Simulation summary

| formula | space group | case | theory | remark | result | experimental value |
|---|---|---|---|---|---|---|
| La4Zn2O | I4/mmm | - | r2SCAN meta-GGA | - | λ⟨ω²⟩ (r2SCAN, with any SOC correction) 50 meV²; α²F-weighted log-average phonon energy from r2SCAN, including any correction for SOC 10.8 meV | - |
| tetragonal SnGa2CaAs4 | I-42m | - | HSE06 hybrid DFT | - | calculated minimum vertical gap between the valence and conduction bands 0.91 eV | - |
| rhombohedral LuKO2 | R-3m | - | r²SCANh | - | calculated bandgap energy 5.2 eV | - |
| tetragonal Ag2PSe4 | I-42m | - | r2SCAN meta-GGA | - | rms Fermi velocity 2.64 10⁵ m/s; intraband plasma frequency for a-axis polarisation 2.07 eV; unscreened plasma frequency along b 2.07 eV; ωp (E ∥ c) 2.29 eV | - |
| monoclinic Sn2Rb2S3 | P21/c | temperature: 300 | derived from AMSET without the carriers' screening of phonons (r²SCAN's bands fitted to HSE06's, with spin-orbit coupling), and from the phonons' Boltzmann equation (r²SCAN+rVV10) | - | maximum p-type thermoelectric figure of merit at 600 K (κL scaled from 300 K) 0.201 | - |
| trigonal NiGeTeO6 | P-31c | - | r²SCAN+U | - | G-modulus 82 GPa; modulus of elasticity 211 GPa | - |
| trigonal divanadium nitride | P-3m1 | - | r2SCAN meta-GGA | - | net magnetization 0.0 μB/atom | - |
| orthorhombic VSnO4 | Cmmm | - | r2SCAN meta-GGA | - | ρ_calc 5.92 g/cm³; decomposition energy (negative if stable) 43 meV per atom; cohesive energy 5.43 eV per atom | - |
| rhombohedral BaCa2As2O8 | R-3 | - | DD-r²SCANH with spin-orbit coupling | - | Eg^dir − Eg (DD-r2SCANH) 0.06 eV | - |
| trigonal MgAs2O6 | P-31m | - | Boltzmann equation in r²SCAN | - | proportion of κL due to wave-like phonon tunnelling at 300 K (Boltzmann equation, r2SCAN) 1.45 %; highest-to-lowest directional ratio of lattice thermal conductivity κl at 300 K obtained by solving the BTE with r2SCAN force constants 2.65; 300 K lattice thermal conductivity (LTC) in the lowest-κ direction from r2SCAN Boltzmann transport calculations 9.37 W/mK; average phonon linewidth-to-frequency ratio at 300 K from the Boltzmann transport equation with r2SCAN 0.90 %; lattice thermal conductivity (κxx + κyy + κzz)/3 at 300 K in r2SCAN 19.7 W/mK | - |
| Co2Si-type distrontium germanide | - | - | HSE06 with spin-orbit coupling where it matters, averaged at 300 K, over all directions | - | avg. mh* at the HSE06 level 0.52 m_0 | - |
| orthorhombic SrGe2O5 | Pbam | (1 0 0) facet | r2SCAN meta-GGA | - | ionisation energy 6.3 eV | - |
| rhombohedral BiAlB2O6 | R-3 | - | HSE06 hybrid DFT | - | HSE06 conduction-band complexity factor 2.8; minimum eigenvalue of the electron effective mass tensor at the HSE06 level 3.19 m_0; largest principal electron effective mass (HSE06) 4.74 m_0; smallest HSE06-calculated vertical energy difference between the electron band and the next band near the CB edge 1.83 eV; assured electron complexity factor (HSE06) 2.8; assured DOS mass md* for electrons from HSE06 6.85 m_0 | - |
| Zn5Se4S | R3m | - | HSE06+D3 | - | calculated minimum vertical gap between the valence and conduction bands 2.55 eV; ρ_calc 5.19 g/cm³; decomposition energy (negative if stable) 8 meV per atom | ZnS0.2Se0.8 (P63mc): band gap = 2.84 eV (nanostructure, UV-vis absorption edge) |
| monoclinic GaPrTe2 | P21/m | - | r2SCAN meta-GGA | - | G-modulus 33 GPa; modulus of elasticity 81 GPa | - |
| tetragonal terbium orthovanadate | I41/amd | temperature: 300 | HSE06 hybrid DFT | - | lattice contribution to the thermal conductivity at 300 K, maximum over all directions (Boltzmann transport, HSE06) 9.26 W/mK; directionally averaged lattice thermal conductivity κL of the isotopically pure crystal at 300 K from the HSE06 phonon BTE 7.87 W/mK; 4ph share of the total scattering rate of heat-carrying phonons at 300 K (HSE06 phonon BTE) 6.0 %; MFP below which phonons contribute 50% of κ_lat at 300 K (HSE06, BTE) 35.5 nm; HSE06 lattice thermal conductivity in the a direction at 300 K from the phonon BTE 7.16 W/mK; κ_lat along the b axis at 300 K from the phonon Boltzmann equation in HSE06 7.16 W/mK | - |
| monoclinic ZnTlAsO4 | P21 | - | Meep, on r²SCAN with the gap of HSE06 | - | efficiency of one zone of a flat lens at a wavelength of 365 nm 54.1 % | - |
| orthorhombic BaFe2P2O7F2 | Pmmn | - | Boltzmann equation in r²SCAN+U | without scattering by spins | lattice thermal conductivity anisotropy κ_max/κ_min at 300 K (r2SCAN+U, BTE) 1.12; smallest principal value of the lattice thermal conductivity tensor at 300 K from the Boltzmann transport equation with r²SCAN+U 1.83 W/mK; κl,avg at T = 300 K from r²SCAN+U 1.96 W/mK | - |
| monoclinic Zr8O3N2 | C2/m | - | r2SCAN meta-GGA | - | E_form -1.9 eV per atom | - |
| monoclinic ZrCu2Se3 | C2/m | - | Boltzmann equation in r²SCAN+rVV10 | - | proportion of κL due to wave-like phonon tunnelling at 300 K (Boltzmann equation, r2SCAN) 9.02 %; highest-to-lowest directional ratio of lattice thermal conductivity κl at 300 K obtained by solving the BTE with r2SCAN force constants 1.98; 300 K lattice thermal conductivity (LTC) in the lowest-κ direction from r2SCAN Boltzmann transport calculations 1.12 W/mK; average phonon linewidth-to-frequency ratio at 300 K from the Boltzmann transport equation with r2SCAN 4.29 %; directionally averaged lattice thermal conductivity κL at 300 K from the r2SCAN phonon BTE 1.72 W/mK | - |
| cubic Cu2Ti3O | P4132 | - | Meep, on r²SCAN+rVV10 | - | extinction ratio of the wire-grid polariser at a wavelength of 193 nm 11.8 dB; 193 nm transmittance as a wire-grid polarizer 26 % | - |
| zinc monoxide | - | - | HSE06 hybrid DFT | - | E_form -1.5 eV per atom | formation enthalpy = -348.3 kJ/mol (zincite, 298 K) |
| NbV2C2 | R-3m | - | linear response in r²SCAN | - | electron-phonon coupling constant λ 0.39 | - |
| cubic InTh3 | Pm-3m | - | r2SCAN meta-GGA | - | E_form -0.2 eV per atom | - |